Crystal  Symmetry  Case  Theory  Remark  Calculated VBM–CBM gap [eV]  measured
ordered SnS1.5Se0.5  Imm2  +1.2% uniaxial strain parallel to [100]  HSE06@PBE  -  1.55  -
Li2SrTa2O7 (lithium strontium tantalum oxide)  I4/mmm  -  LDA  -  2.02  band gap = 3.9 eV (powder, diffuse reflectance)
Ga2AlP3 (gallium aluminum phosphide)  P3m1  -  r2SCAN+D3(BJ)  -  1.76  -
β-GaAlO3  C2/m  -  HSE06@PBE  -  4.87  GaAlO3 (alloy, R-3c): band gap = 6.45 eV (film, XPS energy-loss onset)
CuIn2SnO6 (copper indium tin oxide)  P-6m2  at 10 GPa  LDA  -  0.00  -
Cr2As (chromium arsenide)  P4/nmm  +1% (001) biaxial strain  PBEsol  doubtful  0.00  -
AlBN2  Amm2  -  HSE06  -  3.47  -
CdTiP2 (cadmium titanium phosphide)  R3m  -  HSE06  -  0.82  -
Mg5ZnO6  C2/m  +2.4% biaxial strain in the (001) plane  PBEsol  -  3.28  -
CuAl3 intermetallic  I4/mmm  -  PBE+SOC  -  0.00  -
Au4PbSiSb4  Amm2  -  PBEsol  -  0.00  -
AlVSe4  I-4  +2.4% biaxial strain in the (001) plane  PBE  -  0.29  -
ordered W0.75Mo0.25O3  P4/mmm  -0.5% (001) biaxial strain  PBEsol  -  0.23  -
MoWS2Se2  Cm  +1% (100) biaxial strain  r2SCAN+rVV10  -  0.65  MoWS2Se2 (alloy, P63/mmc): optical gap = 1.74 eV (nanostructure, UV-Vis absorbance)
Ti2NbTa2C5  R3m  at 1.5 GPa  r2SCAN  -  0.00  -
CoSnH3 (cobalt tin hydride)  Cmcm  +1.5% uniaxial strain parallel to [001]  PBE  -  0.00  -
GeSc2SeTe3  Imm2  at 0.5 GPa  HSE06  doubtful: the k-points may have missed a band edge, or a crossing of bands  0.75  -
Zn6Cd2S6TeSe  Pm  +1% (100) biaxial strain  HSE06@PBE  -  1.50  -
TiSSe  -  2D sheet, same cell size and shape as SnSSe  MS2  -  0.69  -
Pb2HfSnO6 (lead hafnium tin oxide)  P4mm  (001) plane strained biaxially by +1%, remaining dimensions unchanged  PBEsol  -  2.30  -
cubic magnesium germanide  -  -  PBE  doubtful: the gap is so narrow that the bands may be crossed or inverted  0.14  band gap = 0.57 eV
SnCdO2 (tin cadmium oxide)  P2_1/m  same cell size and shape as SnZnO2  PBE0@PBE  -  1.30  -
w-aluminum nitride  -  -  GW (G0W0 from PBE)  -  5.65  band gap = 6.2 eV (wurtzite, 300 K, direct)
W4S7Se  Cm  -  PBE+D3(BJ)  -  0.87  -